{"compound": "famatinite Cu3SbS4", "space_group": "I-42m", "method": "r2SCAN meta-GGA", "total magnetic moment per atom [μB/atom]": 0.00}
{"compound": "lithium bismuth oxide (LiBiO2)", "space_group": "P2_1/c", "method": "r²SCAN+rVV10", "total magnetic moment per atom [μB/atom]": 0.00}
{"compound": "TlBa2BiTi4O12", "space_group": "Amm2", "method": "r2SCAN meta-GGA", "atomic volume [Å³ per atom]": 13.6}
{"compound": "CaGe2As2", "space_group": "R-3m", "method": "r2SCAN meta-GGA", "atomic volume [Å³ per atom]": 22.5}
{"compound": "Sb2TeS2", "space_group": "Pnma", "method": "r²SCAN+rVV10", "crystal density [g/cm3]": 4.93, "energy above the convex hull of competing phases [meV per atom]": 30, "cohesive energy E_c [eV atom⁻¹]": 3.07}
{"compound": "WTeSe", "space_group": "P-6m2", "system": "carriers: holes", "method": "PBEsol, with the gap widened to HSE06's", "optical dielectric constant ε_∞ with the gap opened to match HSE06": 14.7, "static relative permittivity ε_r with the bandgap opened to match HSE06": 15.3}
{"compound": "Na2Zn4W4SiO16F6", "space_group": "C2/m", "method": "r²SCANh", "calculated minimum direct band gap [eV]": 4.48, "calculated energy gap including spin-orbit interaction [eV]": 4.40, "crystal density [g/cm3]": 6.25, "energy above the convex hull of competing phases [meV per atom]": 60}
{"compound": "chernovite (yttrium arsenate)", "method": "r²SCAN, at 300 K with vibrations", "vibrationally corrected r²SCAN volume at 300 K [Å³ per atom]": 13.20, "lab value": "volume 12.40 Å³/atom (diffraction)"}
{"compound": "Ba6Ag2Zn", "space_group": "Fmmm", "method": "anisotropic Eliashberg theory in r²SCAN", "anisotropic Eliashberg T_c (r2SCAN, with any spin-orbit correction) [K]": 0.1}
{"compound": "tungsten trioxide", "space_group": "P31m", "method": "r2SCAN meta-GGA", "crystal density [g/cm3]": 6.36, "energy above the convex hull of competing phases [meV per atom]": 13, "cohesive energy E_c [eV atom⁻¹]": 6.42, "lab value": "WO3 (P21/c): density 7.16 g/cm³ (crystalline, approximate), cohesive energy 2439.8 kJ/mol (standard enthalpy of atomisation at 298 K)"}
{"compound": "MnNi2Al3", "space_group": "P4/mmm", "method": "r²SCAN+DMFT at 600 K with a fixed double counting, paramagnetic, with an assumed rate for phonons", "electrical resistivity at 600 K from dynamical mean-field theory [uOhm cm]": 83, "thermoelectric power calculated within DMFT at 600 K [μV/K]": -5}
{"compound": "tantalum niobium nitride (TaNbN2)", "space_group": "P-6", "system": "(11-24) face", "method": "r2SCAN meta-GGA", "surface energy γ [J/m^2]": 2.65}